Calculated properties

Task: estimate the DFT (r2SCAN) result for Sc2IF5 (P4/mmm).
Answer: elastic shear modulus 35 GPa and E 91 GPa

Task: estimate the DFT (r2SCAN) result for Cs₆KCaV₂SbO₈ (#194).
Answer: mass density 3.67 g/cm³ and cohesive energy E_c 4.36 eV atom⁻¹

Q: What does rev-vdW-DF2 give for Ga₈SbBr₈Cl₇ (#1)?
A: The mass density is 3.65 g/cm³.

Q: What does DFT (r2SCAN) give for Gd₄Pt₂N (#227)?
A: The largest atom-resolved magnetic moment is 7.25 μ_B, the saturation magnetisation μ_0M_s is 2.35 T, the Fermi-level spin polarization magnitude is 1 % and the energy change from FM to the most stable non-FM ordering is 31 meV per magnetic atom.

In the lab, Mg3Pt (P63cm) shows a formation enthalpy of -0.5586 eV/atom (powder, 298 K, solution calorimetry).
Task: estimate the DFT (r2SCAN) result for Mg₃Pt (#185).
Answer: enthalpy of formation -0.62 eV atom⁻¹

Task: estimate the DFT (r2SCAN) result for the (001) surface of SmCoGe₂ (#71).
Answer: molecular CH₄ adsorption energy (DFT, r2SCAN) -0.21 eV

Measurements on Al2O3 (phase not stated) find a band gap of 9.0 eV (bulk).
Task: estimate the hybrid DFT (HSE06) result for alumina (#2).
Answer: computed bandgap energy 6.67 eV

Task: estimate the DFT (r2SCAN) result for TiVRe₁₀N₆ (#160).
Answer: mass density 16.79 g/cm³, E_compound − E_competing phases 44 meV/atom, cohesive energy E_c 6.71 eV atom⁻¹ and density of states at the Fermi level 0.34 per eV per atom